Simulation summary

Q: What does SevenNet-0 (machine-learned potential) give for CaZn2Cu3 in Cmmm (+1.5% uniaxial strain along [100])?
A: The volume is 16 Å³ per atom.

Task: estimate the PBE result for Sn2NiPtHf2 in R3m.
Answer: volume 21 Å³ per atom

Task: estimate the PBEsol result for CrF3 in R-3c.
Answer: volume 11 Å³ per atom

Q: What does PET-OMat-S (machine-learned potential) give for In8SeSTe6 in Cmm2 (+1.5% uniaxial strain along [010])?
A: The volume is 33 Å³ per atom.

Task: estimate the PBEsol result for Ge2Si in Imma.
Answer: volume 22 Å³ per atom

Q: What does LDA give for BiOCl in Pnma?
A: The volume is 18 Å³ per atom.
Experiment gives BiOCl (P4/nmm) a volume of 18.59 Å³/atom (diffraction).

Task: estimate the rev-vdW-DF2 result for hexagonal GeSb4Te7.
Answer: volume 32 Å³ per atom

Task: estimate the PBE result for NiHoAs in P63/mmc.
Answer: volume 18 Å³ per atom

Q: What does PET-MAD-S 1.6+D3(BJ) (machine-learned potential) give for TaCuS3 in Pnma (under uniaxial strain of -0.75% in the [001] direction)?
A: The volume is 19 Å³ per atom.
As measured, unstrained TaCuS3 (Pnma) has a volume of 19.80 Å³/atom (diffraction).

Task: estimate the r²SCAN result for TiZrCaSrO6 in P-421m.
Answer: volume 13 Å³ per atom

Task: estimate the PBE result for Sc2YN3 in P-3m1.
Answer: volume 13 Å³ per atom

Task: estimate the PET-OMat-S (machine-learned potential) result for MnFeNi6 in P4/mmm (+0.8% uniaxial strain along [001]).
Answer: volume 11 Å³ per atom

Task: estimate the PET-OMat-S (machine-learned potential) result for Au3CuSn4 in P2/m (+3% uniaxial strain along [001]).
Answer: volume 23 Å³ per atom

Task: estimate the rev-vdW-DF2 result for Si4C3Ge in Pmm2.
Answer: volume 14 Å³ per atom

Q: What does GFN1-xTB (tight binding) give for Mo2S3Se in P21/m (-2.4% biaxial strain in the (001) plane) (remark: doubtful: it relaxed to a cell whose proportions differ from the given one's by over 8%)?
A: The volume is 18 Å³ per atom.

Q: What does PBE+D3(BJ) give for InBNSb in R3m?
A: The volume is 17 Å³ per atom.